Calculated properties

Crystal & Symmetry & System & Method & Remark & Result & expt. \\
\hline
CsNa2CoF5 & P4/mbm & - & PBE+U & - & net magnetic moment μ 0.33 μ_B/atom & - \\
KInP$_{2}$S$_{7}$ & C2 & - & PBEsol & - & a 8.759 angstrom; length of lattice vector b 9.974 angstrom; unit cell dimension c 6.318 angstrom; theoretical density 2.688 g/cm³; mean nearest-neighbor separation 2.204 angstrom; β (conventional cell) 99.69 ° & a = 8.751, b = 9.969, c = 6.315 Å (X-ray diffraction on a twinned crystal, on the paper's own axes); KInP2S7 (phase not stated): density 2.686 g/cm³ (single crystal, calculated from X-ray cell) \\
CdSnO$_{2}$ & P4/nmm & - & PBE+D3(BJ) & - & theoretical density 6.729 g/cm³; mean nearest-neighbor separation 2.241 angstrom; a 4.053 angstrom; unit cell dimension c 7.904 angstrom; avg. NN distance at the Cd site (4 neighbors) 2.224 angstrom & - \\
CV$_{2}$ & P$\bar{3}$m1 & - & PET-MAD-S 1.6 (machine-learned potential) & - & C$_{44}$ 64.06 GPa; Hill-averaged Poisson ratio 0.268; aggregate compressional wave velocity V$_{P}$ 7.933 km/s; polycrystalline transverse sound velocity 4.465 km/s; θ$_{D}$ from elastic constants 670.2 K & CV2 (phase not stated): Debye temperature 490 K (calorimetric, low-temperature specific heat) \\
VTaO4 & Cmc21 & - & PBE & not the ground state & E$_{form}$ -2.42 eV/atom & - \\
In$_{2}$NAs & P3m1 & - & WC & - & density of states N(E) averaged over approximately E$_{F}$ ± 0.2 eV 0.199 states/eV per atom; Fermi-surface average of v$_{F}$ 3.549 10⁵ m/s & - \\
WMoN & I4$_{1}$md & -2% uniaxial deformation along [110] & PBEsol & - & density of states N(E) averaged over approximately E$_{F}$ ± 0.2 eV 0.637 states/eV per atom; E$_{strain}$ 6.339 meV/atom; uniaxial stress (tension positive) -8.400 GPa & - \\
SiGe & R-3m & - & MS2 & doubtful: it includes the strain energy of another functional's geometry & E$_{form}$ 0.03 eV/atom & - \\
rutile SnO$_{2}$ & - & - & PBE & doubtful & softest optical mode frequency at q = 0 (negative if unstable) 101.2 cm^-1 & - \\
BaPt3O6 & Cmmm & - & MACE-MPA-0 (machine-learned potential) & - & V/N 13.4 Å^3/atom & - \\
MnFePt$_{6}$ & P4/mmm & (001)-plane biaxial strain: +3%, cell clamped out of plane & PBE & - & mean nearest-neighbor separation 2.803 angstrom; minimum first-shell distance around Pt 2.792 angstrom; longest Pt–neighbour distance in the first coordination sphere 2.852 angstrom & - \\
AgDyO$_{2}$ & I4$_{1}$/amd & - & PBE & - & net magnetic moment μ 1.25 μ_B/atom & - \\
ordered Zr$_{0.5}$Ti$_{0.5}$CoSi$_{2}$ & Pm & under biaxial strain of +1% in the (100) plane & PBEsol & - & V/N 13.4 Å^3/atom & - \\
Ge$_{2}$As$_{2}$STe$_{4}$ & Cm & - & PBEsol & - & V/N 26.2 Å^3/atom & - \\
SbNbF$_{8}$ & C2/m & - & r²SCAN & doubtful: it includes the strain energy of another functional's geometry & E$_{form}$ -2.76 eV/atom & - \\
K$_{2}$CuBiBr$_{6}$ & Fm$\bar{3}$m & at 1 GPa & PBE & - & hole effective mass m$_{h}$* harmonically averaged over directions 0.385 m0 & - \\